| Crystal | Space group | Case | Functional | Remark | Result | experiment |
|---|---|---|---|---|---|---|
| trigonal Sn3VS3Se5 | P3m1, trigonal | - | rev-vdW-DF2 | - | volume 22.6 A^3/atom | - |
| rhombohedral Be2Mg3Se2Te3 | R3m, rhombohedral | +1% biaxial strain in the (0001) plane | PBEsol | - | directional harmonic mean hole mass ⟨1/mh*⟩⁻¹ 0.448 m_e; strain energy per atom 1.278 meV per atom; average in-plane stress (tensile positive) 0.806 GPa | - |
| FePtCu2 | I-4m2 | - | LDA | - | magnetic moment per atom 0.80 Bohr magnetons per atom | - |
| Na2Ta2Se3S | P3m1 | +2% biaxial strain in the (0001) plane | MGGAC | doubtful | electron effective mass 0.39 m_e | - |
| triclinic C10H5FN2 | P-1, triclinic | - | r2SCAN+D3(BJ) | without LO-TO splitting | top zone-centre optical mode 3227 cm^-1 | - |
| trigonal Mg2CdZnS4 | P3m1, trigonal | - | LDA | - | electron effective mass 0.19 m_e | - |
| tetragonal MgHfZnCd | I4/mmm, tetragonal | - | SG4 | doubtful: it includes the strain energy of another functional's geometry | ΔHf -0.10 eV atom⁻¹ | - |
| TaNb3Pt8 | Immm | - | vdW-DF | doubtful: it includes the strain energy of another functional's geometry | ΔHf -0.68 eV atom⁻¹ | - |
| orthorhombic Sr3Ni2O5 | Cmmm, orthorhombic | - | PBEsol | doubtful | ΔHf -2.01 eV atom⁻¹ | - |
| cubic YAgCuCd | F-43m, cubic | - | r2SCAN | - | ΔHf -0.23 eV atom⁻¹ | - |
| 2H-CuAlO2 | - | +6.75% shear strain between [1-100] and [0001] | r2SCAN | - | computed direct band gap 2.898 eV | - |
| HfZrIr2Co2In2 | P-4m2 | -2.4% biaxial strain in the (001) plane | SevenNet-0 (machine-learned potential) | - | volume 16.5 A^3/atom | - |
| C6H4ClNO2 | P-1 | at 3 GPa | HISS | - | computed direct band gap 4.817 eV; directional harmonic mean hole mass ⟨1/mh*⟩⁻¹ 5.056 m_e | - |
| rhombohedral Sc2InN | R-3m, rhombohedral | - | SevenNet-0 (machine-learned potential) | without LO-TO splitting | top zone-centre optical mode 444 cm^-1 | - |
| monoclinic C3H3IN2O3 | P21/m, monoclinic | - | HSE12+SOC | - | computed direct band gap 4.152 eV | - |
| cubic Si | Pm-3m, cubic | - | PBEsol+SOC | doubtful | average band velocity magnitude at EF 13.06 10⁵ m/s | - |
| monoclinic YInAl2N4 | C2/m, monoclinic | - | r2SCAN | - | VRH shear modulus G 122.5 GPa; isotropic Young's modulus in the Voigt–Reuss–Hill (VRH) scheme 307.2 GPa; νH 0.254; longitudinal wave velocity of the polycrystalline aggregate 7.889 km s⁻¹; polycrystalline transverse sound velocity 4.530 km s⁻¹ | - |
| TiNbPt14 | P-1 | - | HSE12s | - | computed bandgap 0.00 eV | - |
| PbBPO5 | P3121 | -1.2% biaxial strain in the (10-10) plane | r2SCAN | - | volume 11.7 A^3/atom | unstrained PbBPO5 (P3121): volume 11.55 Å³/atom (diffraction) |
| cubic Ti4Nb4W4CoCu3 | P-43m, cubic | - | PBEsol | - | magnetic moment per atom 0.05 Bohr magnetons per atom | - |
| Sc4SSe5 | C2/m | - | LDA | - | electronic density of states near the Fermi level (within about 0.2 eV) 0.138 states/eV per atom | - |
| tetragonal Ti3Mo5 | P4/mmm, tetragonal | +1.2% biaxial strain in the (110) plane | PET-OMat-S (machine-learned potential) | - | strain energy per atom 2.392 meV per atom; average in-plane stress (tensile positive) 2.052 GPa | - |
| orthorhombic IrPb | Cmcm, orthorhombic | - | HSE06 | - | elastic-constant Debye temperature TD 218.5 K | - |
| Ti4O5 | I4/m | +1% uniaxial strain along [001] | r2SCAN | - | volume 10.1 A^3/atom | - |